Simulation summary

| Formula | Space group | Functional | Volume [Å^3/atom] | experiment |
|---|---|---|---|---|
| InAlO3 | R3c | DFT-PBE | 10.5 | - |
| NiFe | No. 166 | DFT-PBE | 11.3 | NiFe (P4/mmm): volume 11.49 Å³/atom (diffraction) |